DFT results

tetragonal CeCoIn5 (P4/mmm) by PBE+D3 → polycrystalline shear modulus G 45.0 GPa, orientation-averaged Young's modulus 112 GPa, aggregate Poisson's ratio 0.248, c11 136 GPa, c12 39.6 GPa, c13 45.7 GPa
tetragonal spinel lithium zinc niobate, on the r2SCAN+rVV10 structure by r²SCAN (remark: of the electrons alone, at long wavelengths) → refraction index 2.06, birefringence Δn 0.0423
zeta-Fe2N-type divanadium carbide by vdW-DF-cx → enthalpy of formation -0.6 eV/atom [experimental value: V2C (phase not stated): formation enthalpy = -146 kJ/mol (298 K)]
rock-salt barium selenide (Fm-3m) by SCAN → lattice parameter a 6.637 Å [experimental value: a = 6.6 Å]